First-principles data

[PBEsol+SOC] Gd3S2F4 in I4/mmm: maximum spin magnetic moment on a single atom = 6.566 μB, highest atom-resolved orbital moment mL in absolute value = 0.574 μB
[PBEsol+SOC] ReTe2Cl12 in P-1: maximum spin magnetic moment on a single atom = 2.066 μB, highest atom-resolved orbital moment mL in absolute value = 0.077 μB
[optB86b-vdW+SOC] MnTiCl6 in R-3: maximum spin magnetic moment on a single atom = 4.353 μB, highest atom-resolved orbital moment mL in absolute value = 0.004 μB
[LDA+U] chromium nickel fluoride (CrNiF6) in R-3, ε_biax = -1% in the (0001) plane: maximum spin magnetic moment on a single atom = 1.918 μB
[N12] C16H24Br4CuN2 in C2, with the lattice vectors of C16H24Cl4CuN2: maximum spin magnetic moment on a single atom = 0.376 μB
[hybrid DFT (HSE06)] Ba2CuFeO3S in P4/nmm, ε_biax = -3.6% in the (100) plane: maximum spin magnetic moment on a single atom = 4.135 μB
[AM05] CaMn2O5 in Pmmn, +1% uniaxial strain along [001]: maximum spin magnetic moment on a single atom = 2.421 μB
[hybrid DFT (HSE06)] hafnium chromium nitride (HfCr2N) in Amm2 (remark: doubtful): maximum spin magnetic moment on a single atom = 3.304 μB
[DFT (r2SCAN)] osmium thallium bromide (OsTlBr6) in R-3m: maximum spin magnetic moment on a single atom = 1.782 μB
[hybrid DFT (HSE06)] sodium uranium bromide (Na2UBr6) in Fm-3m: maximum spin magnetic moment on a single atom = 1.951 μB
[DFT (PBEsol)] α-NiMoO4 in C2/m: maximum spin magnetic moment on a single atom = 1.516 μB; vs measured: ordered moment 1.62 μB (for Ni, 1.5 K, neutron powder diffraction)
[DFT (PBEsol)] Cu2CoI4 in Fmm2, +2.25% biaxial strain in the (001) plane: maximum spin magnetic moment on a single atom = 2.105 μB, strain-induced change in total energy = 2.594 meV per atom, average in-plane stress (tensile positive) = 0.644 GPa
[hybrid DFT (HSE06)] Rb5RhTeO2 in P4/mmm, with the lattice vectors of Rb5RhSeO2: maximum spin magnetic moment on a single atom = 1.456 μB
[DFT (r2SCAN)] indium iron titanium oxide (InFeTiO5) in P-1: maximum spin magnetic moment on a single atom = 4.080 μB
[HSE06+D3(BJ)] C6H14CuN4O12 in P-1: maximum spin magnetic moment on a single atom = 0.793 μB
[WC] calcium manganese oxide (Ca2MnO3) in Immm, +1.2% [010] uniaxial strain: maximum spin magnetic moment on a single atom = 4.506 μB
[AM05] nickel cobalt hafnium oxide (NiCo2HfO6) in R3: maximum spin magnetic moment on a single atom = 1.368 μB
[DFT (r2SCAN)] ruthenium gallium chloride (RuGaCl6) in R-3, ε_biax = +3% in the (0001) plane: maximum spin magnetic moment on a single atom = 0.764 μB, strain-induced change in total energy = 7.204 meV per atom, average in-plane stress (tensile positive) = 1.719 GPa
[DFT (PBEsol)] barium nickel oxide (BaNiO2) in P3_121, with the lattice vectors of BaZnO2: maximum spin magnetic moment on a single atom = 1.423 μB
[DFT (r2SCAN)] lithium yttrium chromium oxide (LiYCr2O6) in Pmn2_1: maximum spin magnetic moment on a single atom = 2.140 μB
[hybrid DFT (HSE06)] manganese vanadium oxide (MnVO4) in Pmc2_1: maximum spin magnetic moment on a single atom = 2.829 μB
[WC] palladium iron chloride (PdFeCl4) in I-4, up-up-down-down magnetic structure: maximum spin magnetic moment on a single atom = 3.300 μB, energy relative to the FM-initialized state = 41.36 meV per Fe atom
[AM05+U] holmium cesium selenide (HoCsSe2) in R-3m (remark: doubtful: the run may have ended in a false, metastable or unconverged electronic or spin state): maximum spin magnetic moment on a single atom = 3.647 μB
[hybrid DFT (HSE06)] Sr2VNbO6 in C2/m, spins alternating (010) planes (remark: doubtful): maximum spin magnetic moment on a single atom = 1.486 μB
[BEEF-vdW] FeOI in P2/c: maximum spin magnetic moment on a single atom = 3.650 μB
[rev-vdW-DF2+SOC] rubidium manganese antimonide (RbMnSb) in P4/nmm, with the lattice vectors of RbMnBi: maximum spin magnetic moment on a single atom = 3.847 μB, highest atom-resolved orbital moment mL in absolute value = 0.048 μB; vs measured: unstrained RbMnSb (P4/nmm): ordered moment 4.22 μB (for Mn, at 9.9 K, by neutron diffraction)
[rev-vdW-DF2] Mn2Cl2BrI in Cm, moments aligned ↑↑↓: maximum spin magnetic moment on a single atom = 4.407 μB, energy relative to the ferromagnetically initialized state = -19.47 meV per Mn atom
[hybrid DFT (HSE06)] FePS4 in C2/m, with the lattice vectors of FePSe4: maximum spin magnetic moment on a single atom = 1.349 μB
[DFT (PBEsol)] calcium nickel nitride (Ca2NiN2) in I4/mmm, applied [001]–[110] shear of +2.4% (remark: doubtful: it relaxed to a cell whose proportions differ from the given one's by over 8%): maximum spin magnetic moment on a single atom = 0.912 μB, strain-induced change in total energy = 0.982 meV per atom, shear stress = 0.886 GPa
[DFT (PBEsol)] KCrSe2 in R-3m: maximum spin magnetic moment on a single atom = 2.989 μB, E_MAE (easy axis > 0) = 0.012 meV per atom, MAE density (easy axis if positive) = 0.082 MJ/m³, orbital part of the moment on the most strongly magnetic element = 0.003 μB
[DFT (LDA)] cadmium manganese sulfide (CdMnS2) in Cm: maximum spin magnetic moment on a single atom = 3.913 μB
[hybrid DFT (HSE06)] terbium oxide (Tb2O3) in P-3m1, ε_biax = -1% in the (0001) plane: maximum spin magnetic moment on a single atom = 5.886 μB